First-principles data

With PET-OMAD-S (machine-learned potential), we obtain for cubic RuWMo2 (Fm-3m, cubic) (remark: without LO-TO splitting) a highest Γ-point phonon frequency of 183 cm^-1. With DFT-PBEsol, we obtain for wurtzite BP (+1% biaxial strain in the (0001) plane) (remark: without LO-TO splitting) a highest Γ-point phonon frequency of 791 cm^-1. In experiments on unstrained BP (zinc blende, F-43m), the highest zone-centre phonon is 794 cm⁻¹ (300 K, Raman scattering).